Simulation summary

Compound & Symmetry & Case & Method & Result & expt. \\
\hline
GdScO3 & P3m1 & - & PBE & a-axis length 3.586 Å; cell length c 5.836 Å; ρ 6.394 g/cm3; mean nearest-neighbor separation 2.179 Å & GdScO3 (perovskite, Pnma): density 6.638 g/cm³ (from unit-cell volume) \\
monoclinic Cd4CoO5 & C2/m, no. 12 & - & PBE+U & a-axis length 5.714 Å; lattice parameter b 3.315 Å; cell length c 13.72 Å; β (conventional cell) 98.00 degrees & - \\
tetragonal Fe2Co3Cu3 & P4mm, no. 99 & - & PBEsol & a-axis length 3.556 Å; cell length c 6.944 Å; ρ 9.063 g/cm3; mean nearest-neighbor separation 2.442 Å & - \\
FeSe & P63/mmc & spins ferromagnetic & PBEsol & a-axis length 3.720 Å; cell length c 4.888 Å; ρ 7.643 g/cm3; mean nearest-neighbor separation 2.458 Å & FeSe (NiAs type, P63/mmc): a = 3.637, c = 5.958 Å; FeSe (hexagonal, P63/mmc): density 6.7 g/cm³ (298 K) \\
trigonal HgZnSe2 & P3m1, no. 156 & - & PBEsol & a-axis length 4.142 Å; cell length c 6.881 Å; ρ 6.885 g/cm3; mean nearest-neighbor separation 2.501 Å & - \\
monoclinic Hg2Zn2SeTe3 & Pm, no. 6 & - & PBE & a-axis length 7.721 Å; lattice parameter b 4.449 Å; cell length c 14.82 Å; ρ 6.584 g/cm3; mean nearest-neighbor separation 2.663 Å; β (conventional cell) 100.0 degrees & - \\
trigonal Co5Ag6Cu & P3m1, no. 156 & - & PBE & a-axis length 2.744 Å; cell length c 26.89 Å; ρ 9.520 g/cm3; mean nearest-neighbor separation 2.627 Å; minimum first-shell distance around Cu 2.744 Å; distance from Cu to its farthest first-shell neighbor 2.762 Å & - \\
hexagonal TiO2 (titanium(IV) oxide) & P6_422, no. 181 & - & PBEsol & a-axis length 5.713 Å; cell length c 6.275 Å; ρ 2.243 g/cm3; mean nearest-neighbor separation 1.808 Å; d_min(Ti–any atom) 1.808 Å & TiO2 (rutile, P42/mnm): density 4.3 g/cm³ (298 K) \\
rhombohedral Mn2FeTe3 & R-3c, no. 167 & biaxially strained by -1.5% in the (0001) plane & PBEsol & a-axis length 6.998 Å; cell length c 15.74 Å; ρ 8.185 g/cm3; mean nearest-neighbor separation 2.634 Å; minimum first-shell distance around Te 2.658 Å; distance from Te to its farthest first-shell neighbor 2.708 Å & - \\
tetragonal KLaSn2O6 & I-42m, no. 121 & biaxially strained by -1.5% in the (001) plane & PBEsol & a-axis length 5.573 Å; cell length c 8.370 Å; ρ 6.534 g/cm3; mean nearest-neighbor separation 2.154 Å; minimum first-shell distance around K 2.708 Å; distance from K to its farthest first-shell neighbor 3.485 Å & - \\
monoclinic RuRhAl2 & Pm, no. 6 & - & r2SCAN & a-axis length 5.156 Å; lattice parameter b 4.210 Å; cell length c 7.291 Å; ρ 8.121 g/cm3; mean nearest-neighbor separation 2.563 Å; β (conventional cell) 90.01 degrees & - \\
orthorhombic ZrMoIr2Si2 & Pmc2_1, no. 26 & - & r2SCAN & a-axis length 3.854 Å; lattice parameter b 7.276 Å; cell length c 6.442 Å; ρ 11.54 g/cm3; mean nearest-neighbor separation 2.485 Å; minimum first-shell distance around Zr 2.733 Å & - \\
ScTaO4 & P-4m2 & - & PBEsol & a-axis length 3.486 Å; cell length c 5.147 Å; ρ 7.698 g/cm3; mean nearest-neighbor separation 2.015 Å; minimum first-shell distance around Ta 1.978 Å; distance from Ta to its farthest first-shell neighbor 1.978 Å & - \\
monoclinic Cd6S3Se2Te & Cm, no. 8 & uniaxial [010] strain of +0.8% & PBEsol & a-axis length 22.07 Å; lattice parameter b 4.300 Å; cell length c 6.936 Å; ρ 5.330 g/cm3; mean nearest-neighbor separation 2.577 Å; minimum first-shell distance around Te 2.757 Å & - \\
corundum-type divanadium trioxide & R-3c, no. 167 & spin-polarized, FM & PBE & a-axis length 4.859 Å; cell length c 14.33 Å; ρ 5.096 g/cm3; mean nearest-neighbor separation 1.972 Å & V2O3 (R-3c): density 4.87 g/cm³ (293 K); V2O3 (corundum, R-3c): a = 4.949 Å \\
V3Fe2Si3 & Cmcm & - & PBE & a-axis length 3.614 Å; lattice parameter b 9.468 Å; cell length c 11.83 Å & - \\
trigonal Ag2CuSn & P3m1, no. 156 & - & r2SCAN & a-axis length 3.066 Å; cell length c 8.906 Å; ρ 9.114 g/cm3; mean nearest-neighbor separation 2.747 Å; minimum first-shell distance around Sn 2.756 Å; distance from Sn to its farthest first-shell neighbor 3.075 Å & - \\
Cs2MgH2F2 & I4/mmm & -1.5% uniaxial strain along [001] & PBEsol & a-axis length 4.219 Å; cell length c 14.40 Å; ρ 4.278 g/cm3; mean nearest-neighbor separation 2.288 Å; minimum first-shell distance around Mg 1.941 Å; distance from Mg to its farthest first-shell neighbor 2.109 Å & - \\
trigonal MoReS3Se & P3m1, no. 156 & biaxially strained by -1.5% in the (0001) plane & PBE+D3(BJ) & a-axis length 3.088 Å; cell length c 12.50 Å; ρ 7.355 g/cm3; mean nearest-neighbor separation 2.414 Å; minimum first-shell distance around S 2.361 Å; distance from S to its farthest first-shell neighbor 2.389 Å & - \\
wurtzite indium monophosphide & - & - & PBE & a-axis length 4.208 Å; cell length c 6.903 Å; ρ 4.573 g/cm3; mean nearest-neighbor separation 2.579 Å & InP (P63mc): a = 4.142, c = 6.801 Å (nanostructure, X-ray diffraction); InP (cubic, F-43m): density 4.81 g/cm³ (300 K) \\
cubic Cr4Al13Si4 & F-43m, no. 216 & - & PBE & a-axis length 10.90 Å & a = 10.9 Å \\
monoclinic Na2Cr2SnO6 & C2/m, no. 12 & - & PBE+U & a-axis length 5.323 Å; lattice parameter b 9.253 Å; cell length c 5.866 Å; β (conventional cell) 108.5 degrees & - \\
trigonal Cd2SSe & P3m1, no. 156 & - & PBEsol & a-axis length 4.205 Å; cell length c 27.45 Å; ρ 5.308 g/cm3; mean nearest-neighbor separation 2.552 Å; minimum first-shell distance around Cd 2.520 Å; distance from Cd to its farthest first-shell neighbor 2.636 Å & - \\
hexagonal NbWS4 & P-6m2, no. 187 & biaxially strained by +1.5% in the (0001) plane & PBE+D3(BJ) & a-axis length 3.276 Å; cell length c 11.97 Å; ρ 6.046 g/cm3; mean nearest-neighbor separation 2.447 Å; minimum first-shell distance around W 2.433 Å; distance from W to its farthest first-shell neighbor 2.433 Å & - \\